Formula & Symmetry & Case & Method & Remark & Result & observed \\
\hline
La$_{5}$Zr$_{3}$N$_{8}$ & R-3m & - & DFT-r2SCAN & - & volume per atom 15.6 Å^3/atom & - \\
TaMn$_{3}$ & Fm-3m & - & DFT-r2SCAN & - & rigidity modulus 66 GPa; modulus of elasticity in tension 165 GPa & - \\
Sc$_{8}$ZnIn$_{23}$ & P4/mmm & - & DFT-r2SCAN & - & crystal density 7.14 g cm⁻³; formation energy with respect to competing phases 1 meV per atom; E$_{coh}$ 3.17 eV atom⁻¹; total density of states (TDOS) at E$_{F}$ 0.48 per eV per atom & - \\
Sm$_{16}$OsZn$_{7}$Sb$_{32}$ & I-42m & - & r2SCAN+rVV10 & 4f moments left out; the magnetic order is undecided & net spin moment 0.00 μB per atom & - \\
ZrNb$_{2}$ & I4/mmm & - & DFT-r2SCAN & - & crystal density 7.77 g cm⁻³; formation energy with respect to competing phases 55 meV per atom; E$_{coh}$ 6.13 eV atom⁻¹; total density of states (TDOS) at E$_{F}$ 1.36 per eV per atom & - \\
Li$_{2}$CdTiO$_{4}$ & P4$_{1}$22 & - & DFT-r2SCAN & - & crystal density 4.93 g cm⁻³; formation energy with respect to competing phases 66 meV per atom; E$_{coh}$ 4.94 eV atom⁻¹ & - \\
V$_{2}$B$_{3}$ & Cmcm & - & DFT-r2SCAN & - & crystal density 5.42 g cm⁻³; formation energy with respect to competing phases 2 meV per atom; E$_{coh}$ 6.43 eV atom⁻¹; total density of states (TDOS) at E$_{F}$ 0.39 per eV per atom & - \\
Hf3TiC4 & Pm-3m & (100) surface & RPBE & - & RPBE ΔE$_{ads}$(*N) -0.17 eV & - \\
ordered ZnGeSb$_{0.5}$P$_{1.5}$ & C2 & - & a fit to the RPA's screening (on r2SCAN's bands) & - & inverse screening length 1.23 Å⁻¹ & - \\
Mg$_{4}$Cd$_{2}$N & I4$_{1}$/amd & - & DFT-r2SCAN & - & K$_{0}$ 64 GPa & - \\
olivine-type Ca$_{2}$SiS$_{4}$ & - & - & DFT-r2SCAN & - & volume per atom 24.7 Å^3/atom & - \\
Mg2HgTe3 & Cc & - & r2SCAN+rVV10 & - & volume per atom 33.8 Å^3/atom & - \\
ScNi & Pm-3m & spin-paired calculation & DFT-r2SCAN & - & formation energy per atom -0.47 eV atom⁻¹ & ScNi (Pm-3m): formation enthalpy -89.4 kJ/mol (powder, direct synthesis calorimetry) \\
Zr$_{3}$Cu$_{4}$Ge$_{2}$ & P-62m & - & r2SCAN+rVV10 & - & formation energy per atom -0.54 eV atom⁻¹ & - \\
Nd$_{3}$N$_{2}$SeBr & Pnma & - & derived from HSE06, and from the study of doping limits (r2SCAN, against HSE06's band edges) & - & separation of the n-type and p-type Fermi-level pinning energies 0.66 eV & - \\
Ba$_{4}$IrO$_{6}$(11-20) surface & R-3c & - & DFT-r2SCAN & with the H2O split & H$_{2}$O adsorption energy (ΔE$_{ads}$) at a cationic metal or metalloid center -1.72 eV; E$_{ads}$(CO) − E$_{ads}$(H$_{2}$O) on a metal or metalloid ion 1.32 eV & - \\
Zr5CuBi3 & P63/mcm & - & DFT-r2SCAN & - & net spin moment 0.00 μB per atom & - \\
DyHf$_{4}$Ru$_{5}$ & P4/mmm & - & DFT-r2SCAN & - & equilibrium crystal shape (ECS) elongation 1; flatness of the minimum-surface-energy crystal shape 1.2; surface area fraction of the dominant form on the equilibrium crystal shape 21 %; surface energy weighted by Wulff facet area fractions 2.40 J/m^2; nanoparticle formation energy (size 5 nm) -0.457 eV atom⁻¹; sphericity Ψ of the equilibrium particle shape 0.95 & - \\
SrGa$_{2}$Ge$_{2}$O$_{8}$ & C2/c & compare: structure & LDA against the same structure relaxed again & - & LDA energy above the lower-energy polymorph in the trial report 27 meV per atom & - \\
TaFeSi & Pnma & compare: elements & DFT (LDA) & - & V$_{0}$ (LDA) 12.76 Å^3/atom; E$_{form}$ calculated within the LDA -0.682 eV atom⁻¹; maximum local magnetic moment (LDA) 0.00 Bohr magnetons & - \\
RhSbS & P2$_{1}$3 & - & DFT-HSE06 & - & formation energy per atom -0.79 eV atom⁻¹ & - \\
Co$_{3}$Al$_{3}$Si$_{4}$ & Im-3m & - & DFT-PBEsol & - & crystal density 4.74 g cm⁻³; formation energy with respect to competing phases 1 meV per atom; total density of states (TDOS) at E$_{F}$ 0.29 per eV per atom & - \\
ZnSiAsP & I212121 & - & DFT-r2SCAN & - & crystal density 4.11 g cm⁻³; formation energy with respect to competing phases 8 meV per atom; E$_{coh}$ 3.43 eV atom⁻¹ & - \\
NaCuZrSe$_{3}$ & Pnma & - & r2SCAN+rVV10 & - & crystal density 5.23 g cm⁻³; formation energy with respect to competing phases -24 meV per atom; E$_{coh}$ 4.46 eV atom⁻¹ & - \\